DFT results

GGA-PBEsol gives Se [P3$_1$21, #152] a calculated widest gap near the Fermi level of 0.359 eV and a calculated gap between filled and empty levels of 0.359 eV. In the lab, it shows a band gap of 1.79 eV.

HSE06@PBE predicts that MgZn$_2$O$_3$ [P3m1, #156] has a calculated widest gap near the Fermi level of 2.981 eV and a calculated gap between filled and empty levels of 2.981 eV. Experiment gives MgZn2O3 (alloy, P63mc) a band gap of 3.99 eV (film, optical transmission).